Crystal; Symmetry; measured; Functional; Remark; Formation energy [eV per atom]
TeSeO4; C2221; -; MACE-MPA-0 (machine-learned potential); -; -1.00
ordered Sn0.6Si0.2Ge0.2; Imm2, No. 44; -; N12; doubtful: it includes the strain energy of another functional's geometry; 0.10
Sr3InAlSi2; Imm2; -; PET-OMAD-S (machine-learned potential); -; -0.42
ordered RbAgCd0.5Hg0.5Se2; C222, No. 21; -; r2SCAN; -; -0.71
Cu2HgSiS4; I-42m; -; AM05; doubtful: it includes the strain energy of another functional's geometry; -0.36
NiAu2Zn3 intermetallic; P4/mmm, No. 123; -; OFR2; doubtful: it includes the strain energy of another functional's geometry; -0.20
PbTiO3; C2/m; PbTiO3 (P4mm): formation enthalpy -1191 kJ/mol (single crystal, 298 K, Knudsen effusion mass spectrometry with DSC heat capacities); r2SCAN+rVV10; -; -2.54
Mo2VSe6; Cm; -; rev-vdW-DF2; -; -0.68
FeAuZn intermetallic; P4/nmm, No. 129; -; HSE06; doubtful: it includes the strain energy of another functional's geometry; -0.08
Co2AgAl3 intermetallic; P4/mmm, No. 123; -; SevenNet-l3i5 (machine-learned potential); -; -0.48
calcium mercury bromide (CaHgBr2); R-3m, No. 166; -; HSE06; doubtful: it includes the strain energy of another functional's geometry; -1.66
post-titanite CaGe2O5; -; -; HSE06; doubtful: it includes the strain energy of another functional's geometry; -2.14
calcium lanthanum hafnium oxide (CaLa2HfO6); P2_1/c, No. 14; -; HSE06; -; -3.51
monoclinic indium vanadate; C2/m, No. 12; -; LDA; doubtful: it includes the strain energy of another functional's geometry; -2.25
PbFAt; P4/nmm; -; PET-MAD-S 1.6 (machine-learned potential); doubtful: it includes the strain energy of another functional's geometry; -1.69
potassium sodium bismuth antimonide (K3Na3BiSb); Cm, No. 8; -; SG4; doubtful: it includes the strain energy of another functional's geometry; -0.35
SrAu5Ga intermetallic; I-4m2, No. 119; -; LDA; doubtful: it includes the strain energy of another functional's geometry; -0.41
BaPdGe2; R-3m; -; WC; doubtful: it includes the strain energy of another functional's geometry; -0.67
La3Rh2In3 intermetallic; P-62m, No. 189; -; PBEsol; -; -0.62
BaMgAu2Al2; P-3m1; -; r2SCAN; -; -0.63
rubidium potassium cadmium oxide (RbKCdO2); I4mm, No. 107; -; r2SCAN-L; doubtful: it includes the strain energy of another functional's geometry; -1.20
tantalum carbide (Ta3C2); R-3m, No. 166; -; HSE06; doubtful: it includes the strain energy of another functional's geometry; -0.78
ordered Sr0.75Ca0.25Ag2; C2, No. 5; -; PBEsol; -; -0.27
VPt3 intermetallic; P2_1/m, No. 11; VPt3 (I4/mmm): formation enthalpy -110 kJ/mol (direct synthesis calorimetry at 1473 K); PBEsol; -; -0.48
ordered Bi2S0.5Te2Se0.5; Cm, No. 8; -; rev-vdW-DF2; -; -0.28
ordered PtS0.5Se0.75Te0.75; Cm, No. 8; -; r2SCAN; doubtful: it includes the strain energy of another functional's geometry; -0.40
NiAg7Au4In4 intermetallic; P-43m, No. 215; -; HSE06; doubtful: it includes the strain energy of another functional's geometry; -0.07
LaPd2Ga2 intermetallic; P4/nmm, No. 129; -; r2SCAN; -; -0.88
PtSnS2Te2; Imm2, No. 44; -; PET-MAD-S 1.6 (machine-learned potential); -; -0.35
PtPdNa2K2As4; C2/m, No. 12; -; WC; doubtful: it includes the strain energy of another functional's geometry; -0.47
YTiPd6 intermetallic; Pmm2, No. 25; -; SevenNet-l3i5 (machine-learned potential); -; -0.69
ordered Hg0.4Zn0.3Cd0.3S0.6Te0.4; Cm, No. 8; -; LDA; doubtful: it includes the strain energy of another functional's geometry; -0.38